| crystal | symmetry | system | method | theoretical minimum direct band gap [eV] | experimental value |
|---|---|---|---|---|---|
| YScIn₂Al₂N₆ | P3m1 | uniaxially strained by -0.5% along [0001] | PBE | 2.000 | - |
| ordered Sc₀.₅Ga₀.₅N | P3m1 | biaxial ε_∥ = +1.5%, (11-20) plane | SCAN | 2.612 | - |
| GeTi₃O₈ | P312 | uniaxial [0001] strain of -4.5%, laterally clamped | HSE06 | 5.312 | - |
| 2H-SiC | P63mc | +2.25% shear strain between [0001] and [1-100] | HSE06@PBE | 5.074 | unstrained SiC (3C, F-43m): smallest direct gap 6.0 eV (298 K) |
| Ca2Bi2Se5 | P-3m1 | on the lattice of Pb2Bi2Se5 | rev-vdW-DF2 | 0.854 | - |
| ordered Sc₀.₅In₀.₅N | R-3m | - | WC | 2.412 | - |
| ordered Mg₀.₂₅Cd₀.₇₅Te | P3m1 | uniaxially strained by +3% along [11-20] | HSE06@PBE | 1.526 | - |
| dipotassium selenide (K₂Se) | Fm-3m | fixed K₂Te cell | LDA (VWN) | 1.560 | - |
| ordered W₀.₅Mo₀.₅S₂ | P-6m2 | +4.5% biaxial strain in (0001), no Poisson relaxation | TPSS | 1.091 | unstrained W0.5Mo0.5S2 (alloy, P63/mmc): smallest direct gap 1.92 eV (80 K, reflectance) |
| BaSnZr₂O₆ | Amm2 | - | WC | 3.373 | - |
| ordered Hf₀.₅Zr₀.₅O₂ | Pc | - | HSE06@PBE | 6.235 | - |
| ordered Ge₀.₅Si₀.₅O₂ | I-4 | +2.4% biaxial strain in (110), no Poisson relaxation | PBE0@PBE | 7.448 | - |